Computed values

Within r2SCAN meta-GGA, CsCrS2 in R-3m is found to have a volume of 23.1 Å^3/atom.
Within optB88-vdW, CdI2-type PtSe2 (+2.4% biaxial strain in the (0001) plane, other dimensions held) (remark: doubtful: it relaxed to a cell whose proportions differ from the given one's by over 8%) is found to have a calculated bandgap energy of 0.00 eV. Experimentally, PtSe2 (1T, P-3m1) has a band gap of 0.62 eV (film, bilayer, scanning tunneling spectroscopy).
Within DFT-LDA, Ni2Pd2Si3Ge in No. 6 (remark: doubtful: it includes the strain energy of another functional's geometry) is found to have an E_form of -0.48 eV per atom.
Au in No. 166 was studied in DFT-LDA, where its electronic density of states near the Fermi level (within about 0.2 eV) equals 0.292 states/eV per atom and its Fermi velocity averaged over the Fermi surface equals 12.68 10⁵ m/s.
Within DFT-LDA, CoPd in R-3m (at 1.5 GPa) is found to have an electronic density of states near the Fermi level (within about 0.2 eV) of 1.087 states/eV per atom, a Fermi velocity averaged over the Fermi surface of 3.590 10⁵ m/s, a spin polarisation near the Fermi level of -73.34 % and a maximum atom-resolved spin moment of 1.913 μB. As measured, CoPd (phase not stated) at ambient pressure has an ordered moment of 1.97 μB (for Co, neutron diffraction).
SrCaPd4As4 in C2/m (on the lattice of SrCaNi4As4) was studied in DFT (PBEsol), where its mean nearest-neighbour distance equals 2.521 angstrom and its average nearest-neighbor distance at the 4-coordinate Pd site equals 2.432 angstrom.
Sc2AlInN4 in Imma was studied in DFT (PBEsol), where its maximum first-shell N–neighbour separation r_max equals 2.319 angstrom.
Within DFT (PBE), tetragonal BaTiO3 (-1% biaxial strain in the (001) plane) is found to have a volume of 13.4 Å^3/atom. When unstrained BaTiO3 (P4mm) is measured, the volume is 12.85 Å³/atom (diffraction).
Within HSE06@PBE, HfZrGe2O8 in No. 82 is found to have a calculated bandgap energy of 5.89 eV.
Sr2HfGeO6 in Fm-3m was studied in DFT-LDA, where its direction-averaged hole mass mh (harmonic mean) equals 1.115 m0.
Within DFT (PBEsol), Mg8S7Se in No. 156 (+1% uniaxial strain along [0001]) is found to have a cell length a of 4.013 angstrom, a lattice parameter c of 26.45 angstrom, a calculated density of 2.241 g/cm^3, a mean nearest-neighbour distance of 2.459 angstrom, a minimum first-shell distance around S of 2.450 angstrom and a maximum first-shell S–neighbour separation r_max of 2.457 angstrom.
Within DFT (PBEsol), TaNbN2 in P-6m2 (-3.6% biaxial strain in the (0001) plane, other dimensions held) is found to have a mean nearest-neighbour distance of 2.169 angstrom, a minimum first-shell distance around Ta of 2.169 angstrom and a maximum first-shell Ta–neighbour separation r_max of 2.169 angstrom.
Within r2SCAN meta-GGA, SiGe5P8 in No. 6 is found to have an E_form of 0.21 eV per atom.
Ge3Si3N8 in No. 9 (+0.75% biaxial strain in the (001) plane) was studied in DFT (PBE), where its calculated bandgap energy equals 2.91 eV.
Within DFT-LDA, Ga2PAs in No. 31 is found to have a calculated density of 4.895 g/cm^3, a mean nearest-neighbour distance of 2.356 angstrom, a cell length a of 3.894 angstrom, a cell length b of 7.789 angstrom, a lattice parameter c of 5.488 angstrom and an average nearest-neighbor distance at the 4-coordinate Ga site of 2.383 angstrom.
Within DFT (PBE), AuTlO2 in R-3m is found to have an electronic density of states near the Fermi level (within about 0.2 eV) of 0.302 states/eV per atom and a Fermi velocity averaged over the Fermi surface of 3.186 10⁵ m/s.
GeSb2S2Te2 in No. 160 (+1% biaxial strain in the (0001) plane) was studied in rVV10 (remark: without LO-TO splitting), where its highest Γ-point phonon frequency equals 218 cm⁻¹.
Within DFT (PBEsol), Pd6AlBi in P4/mmm (-1.5% uniaxial strain along [001]) is found to have a mean lateral strain ε_lat of 0.589 %.
Within SevenNet-l3i5 (machine-learned potential), Cd4SeTe3 in No. 25 is found to have a volume of 34.7 Å^3/atom.
Within r2SCAN+D3(BJ), AlBNAs in P-6m2 is found to have a calculated bandgap energy of 0.84 eV.
La3Ge7 in Cmmm was studied in PET-MAD-S 1.6 (machine-learned potential), where its softest optical mode frequency at q = 0 (negative if unstable) equals -91.92 cm⁻¹.
Within r2SCAN meta-GGA, hexagonal TaB2 is found to have an electronic density of states near the Fermi level (within about 0.2 eV) of 0.317 states/eV per atom and a Fermi velocity averaged over the Fermi surface of 9.101 10⁵ m/s.
Within DFT (PBEsol), MoV3Se8 in No. 12 is found to have a volume of 18.4 Å^3/atom.
MoSTe in No. 160 (+1.5% biaxial strain in the (0001) plane) was studied in GW (G0W0 from PBE), where its calculated lowest direct band-gap energy E_dir equals 1.627 eV.
Cd2SeTe in No. 156 (+0.8% biaxial strain in the (0001) plane) was studied in HSE06@PBE, where its calculated lowest direct band-gap energy E_dir equals 0.838 eV.
Within rev-vdW-DF2, VMoSe4 in No. 187 is found to have a magnetic moment of 0.14 μ_B/atom.
body-centered cubic W was studied in DFT (PBE), where its electronic density of states near the Fermi level (within about 0.2 eV) equals 0.447 states/eV per atom, its Fermi velocity averaged over the Fermi surface equals 7.889 10⁵ m/s, its isotropic shear modulus μ (Hill approximation) equals 157.1 GPa, its isotropic Young's modulus in the Voigt–Reuss–Hill (VRH) scheme equals 403.2 GPa, its C11 equals 526.9 GPa and its C12 equals 202.2 GPa. In the lab, W (Im-3m) shows a shear modulus of 160 GPa (isotropic-solid value), a Young's modulus of 415 GPa (293 K), a C11 of 501 GPa (bcc) and a C12 of 198 GPa (bcc).
KSrHfBiO6 in F-43m (+2.25% biaxial strain in the (001) plane) was studied in vdW-DF-cx, where its volume equals 15.0 Å^3/atom.
Within DFT (PBEsol), Ge2N2O in No. 36 (remark: doubtful) is found to have a mean nearest-neighbour distance of 1.790 angstrom and an average nearest-neighbor distance at the 4-coordinate Ge site of 1.816 angstrom.
Within DFT (PBEsol), bcc Nb is found to have an electronic density of states near the Fermi level (within about 0.2 eV) of 1.530 states/eV per atom and a Fermi velocity averaged over the Fermi surface of 5.558 10⁵ m/s.
VMo3S6Se2 in No. 6 (on the lattice of TaMo3S6Se2) was studied in PBE+D3(BJ) (remark: doubtful), where its electronic density of states near the Fermi level (within about 0.4 eV) equals 0.257 states/eV per atom.
Within MACE-MPA-0 (machine-learned potential), Mn3Ir in No. 194 (+1.8% shear strain between [1-100] and [0001]) is found to have a strain-induced change in total energy of 0.971 meV per atom and a shear stress of 1.459 GPa.